Simulation summary

* C49-TiSi$_{2}$ (001) surface, 5.4 Å film: PBE γ$_{surf}$ 1.69 J m⁻²
* Ga$_{3}$As$_{2}$Sb [P3m1], neutral antisite antimony on the arsenic sublattice ($\mathrm{Sb_{As}}$) (site 2 of 4), 36-atom cell: PBE computed occupied-unoccupied gap 0.000 eV
* Zr$_{2}$Au [I4/mmm], cadmium-for-gold substitution ($\mathrm{Cd_{Au}}$), 1 in 9: r²SCAN mean density of states in a window of roughly ±0.4 eV centred on E$_{F}$ 0.635 states/eV per atom
* Al$_{6}$PAs$_{3}$Sb$_{2}$ [P1], sulfur-for-arsenic substitution ($\mathrm{S_{As}}$) (site 3 of 3), 1 in 6: PBEsol (remark: doubtful: it includes the strain energy of another functional's geometry) substitution energy E$_{sub}$ -0.06 eV
* L10 FePt (110) surface, 7.6 Å film: PBE (remark: doubtful) spin polarization around the Fermi energy -54.64 %
* In$_{4}$AlP$_{3}$As$_{2}$ [R3m]: PET-OMat-S (machine-learned potential) lowest optical-branch frequency at the BZ center (negative for an imaginary mode) 34.46 cm-1
* anti-CdI2-type Ta$_{2}$C, neutral tantalum vacancy ($\mathrm{V_{Ta}}$), 27-atom cell: r²SCAN average outward breathing displacement of the defect's nearest neighbours 0.087 Å, maximum host-atom displacement Δr$_{max}$ 0.087 Å
* Ag$_{2}$NiSn (100) surface [P4/nmm], 6.3 Å film: PBE (remark: doubtful) mean density of states in a window of roughly ±0.2 eV centred on E$_{F}$ 0.507 states/eV per atom
* Co [Fm-3m], (111) surface, 12.2 Å film: revPBE mean density of states in a window of roughly ±0.2 eV centred on E$_{F}$ 0.963 states/eV per atom, spin polarization around the Fermi energy -69.46 %, maximum site-projected spin moment 1.839 μ_B
* MgZn$_{2}$O$_{3}$ [P31m], aluminum-for-magnesium substitution ($\mathrm{Al_{Mg}}$), 1 in 6: PBEsol lattice parameter along the a axis 5.624 Å, unit-cell parameter c 5.194 Å, average of the 4 shortest interatomic distances from the doping site 1.803 Å, change in average atomic volume -0.006 %
* ordered In$_{0.75}$Al$_{0.25}$P [P-42m], zinc-for-aluminum substitution ($\mathrm{Zn_{Al}}$), under -2.4% of biaxial strain in the (001) plane, 1 in 4: PBEsol lattice parameter along the a axis 5.655 Å, unit-cell parameter c 5.888 Å, average of the 4 shortest interatomic distances from the doping site 2.356 Å, change in average atomic volume -0.135 %
* Li$_{3}$Ga$_{2}$ (0001) surface [R-3m], 4.6 Å film: revPBE work function Φ 2.12 eV
* GeSi5N8 [R-3m], neutral Ge-on-Si antisite (4-fold site), 28-atom cell: PBEsol average outward breathing displacement of the defect's nearest neighbours 0.067 Å, maximum host-atom displacement Δr$_{max}$ 0.080 Å
* 2H-WS2 [P63/mmc], neutral W vacancy, under +2.4% of biaxial strain in the (0001) plane, 24-atom cell, W-rich: MACE-MPA-0+D3(BJ) (machine-learned potential) energy of formation 4.65 eV
* Au$_{3}$Sb$_{4}$Sn$_{2}$ [P-3m1]: PBEsol lattice parameter along the a axis 4.719 Å, unit-cell parameter c 11.88 Å
* Al$_{3}$AsSb$_{2}$ [P3m1], tin-for-antimony substitution ($\mathrm{Sn_{Sb}}$) (site 3 of 4), 1 in 12: PET-OMat-S+D3(BJ) (machine-learned potential) substitution energy E$_{sub}$ 0.94 eV
* alpha-GeSe, freestanding sheet, 2 layers: PBE computed bandgap energy 0.98 eV [experiment: GeSe (Pnma): band gap 1.26 eV (nanostructure, 4 layers, diffuse reflectance)]
* CoAg (11-20) surface [P-6m2], 8.0 Å film: PBEsol work function Φ 4.29 eV
* Al5P3Sb2 [R3m], neutral Al-on-Sb antisite (site 2 of 2), 40-atom cell: PBE (remark: doubtful) total spin moment per cell 0.141 μ_B, maximum site-projected spin moment 0.015 μ_B
* NbW$_{2}$MoSi$_{8}$ (010) surface [Cmmm], 11.9 Å film: PBEsol γ$_{surf}$ 2.56 J m⁻²
* rock-salt TiC (110) surface [Fm-3m], 4.6 Å film: LDA work function Φ 4.37 eV [experiment: work function 3.7 eV ((110) face)]
* ordered Sc$_{0.6}$Al$_{0.4}$N (100) surface [C2/m], 8.8 Å film: PBEsol γ$_{surf}$ 3.05 J m⁻²
* vacancy-ordered double perovskite Cs$_{2}$TiCl$_{6}$ (111) surface, 17.6 Å film: revTPSS (remark: doubtful: it includes the strain energy of another functional's geometry) γ$_{surf}$ 0.03 J m⁻²
* PtPd (100) surface [C2/m], 13.7 Å film: PBEsol (remark: doubtful: it includes the strain energy of another functional's geometry) γ$_{surf}$ 1.88 J m⁻²